Task: estimate the HSE06@PBE result for orthorhombic Zn3Se2S in Imm2, orthorhombic.
Answer: calculated lowest direct band-gap energy E_dir 2.354 eV

Q: What does HSE06@PBE give for trigonal Zn3S2Se in P3m1, trigonal (-1.2% biaxial strain in the (11-20) plane)?
A: The calculated lowest direct band-gap energy E_dir is 2.480 eV.

Q: What does rev-vdW-DF2 give for rhombohedral ordered Sc0.5In0.5N in R-3m, rhombohedral?
A: The calculated lowest direct band-gap energy E_dir is 2.412 eV.

Task: estimate the r²SCAN0 result for gamma-Ge3N4 in Fd-3m (+0.75% biaxial strain in the (001) plane).
Answer: calculated lowest direct band-gap energy E_dir 4.324 eV

Q: What does r2SCAN give for tetragonal BiCuSeO in P4/nmm, tetragonal (-1% biaxial strain in the (110) plane)?
A: The calculated lowest direct band-gap energy E_dir is 0.794 eV.

Q: What does GLLB-SC give for an ultrathin sheet of Sb3GaSe4Te2?
A: The calculated lowest direct band-gap energy E_dir is 1.062 eV.

Q: What does LDA give for rhombohedral WS2 in R3m, rhombohedral?
A: The calculated lowest direct band-gap energy E_dir is 1.992 eV.
When it is measured, the smallest direct gap is 2.06 eV (3R, 77 K, A exciton transition energy, exciton binding not added).

Q: What does r²SCAN+rVV10 give for AlN in P-6m2?
A: The calculated lowest direct band-gap energy E_dir is 2.430 eV.
Experimentally, AlN (F-43m) has a smallest direct gap of 5.93 eV (film, spectroscopic ellipsometry).

Task: estimate the GW (G0W0@PBE) result for Al3P2As in P3m1 (+3.38% shear strain between [11-20] and [1-100]).
Answer: calculated lowest direct band-gap energy E_dir 3.101 eV

Task: estimate the HSE06+D3(BJ) result for trigonal Ga2AlAs3 in P3m1, trigonal.
Answer: calculated lowest direct band-gap energy E_dir 1.392 eV

Task: estimate the PBEsol result for cubic Hf3N4 in Fd-3m, cubic.
Answer: calculated lowest direct band-gap energy E_dir 1.048 eV
Experimentally, Hf3N4 (I-43d) has a band gap of 2.05 eV (soft X-ray absorption and emission spectroscopy).

Task: estimate the HSE06@PBE result for orthorhombic ordered Sn0.75Si0.25O2 in Immm, orthorhombic (+2.25% biaxial strain in the (001) plane, other dimensions held).
Answer: calculated lowest direct band-gap energy E_dir 2.719 eV